Calculated properties

| compound | space group | case | measured | functional | calculated band-gap energy [eV] |
|---|---|---|---|---|---|
| monoclinic ordered MoS0.5Se1.5 | Pm | same cell size and shape as Hf2SSe3 | - | r2SCAN+rVV10 | 0.00 |
| monoclinic O6Si2Ti | C2 | strained +5.4% in shear between [001] and [010] | - | LDA | 4.20 |
| orthorhombic Au5Mn | Pmmn | - | - | PBEsol+DMFT | 0.00 |
| parawollastonite-type CdO3Si | - | +2% [010] uniaxial strain, lateral dimensions fixed | unstrained CdO3Si (P21/c): band gap = 5.1 eV (powder, 10 K, synchrotron UV-VUV luminescence excitation edge) | HSE06 | 4.34 |
| purple plague (AuAl2) | Fm-3m | +2% biaxial strain in the (111) plane | unstrained AuAl2 (Fm-3m): band gap = 0 eV (a metal, no gap) | HSEsol | 0.00 |
| P2S2Se | Immm | - | - | r2SCAN | 0.00 |
| rhombohedral C5Nb3W2 | R-3m | - | - | TM | 0.00 |
| SrRu2O6 | P-31m | +1.5% biaxial strain in the (11-20) plane | unstrained SrRu2O6 (P-31m): band gap = 0.4 eV (single crystal, 10 K, Ru L3 RIXS) | r2SCAN | 0.00 |
| cubic GaMnNiPt | F-43m | at 12 gigapascals | - | r2SCAN | 0.00 |
| trigonal CaMn2P2 | P-3m1 | - | - | HSE06 | 0.00 |
| trigonal ordered W0.5Mo0.5S1.25Te0.75 | P3m1 | - | - | PBE0-1/3 | 1.52 |
| Sc2TiC2 | C2/m | - | - | MGGAC | 0.00 |
| hexagonal CuNi5 | P-6m2 | +1.5% biaxial strain in (0001), no Poisson relaxation | - | r2SCAN | 0.00 |
| orthorhombic ClH3K2Pd | Amm2 | - | - | DD-r2SCANH | 5.06 |
| monoclinic B2NP | Pm | - | - | LDA | 1.50 |
| Heusler Co2SnV | - | - | - | HSE06 | 0.00 |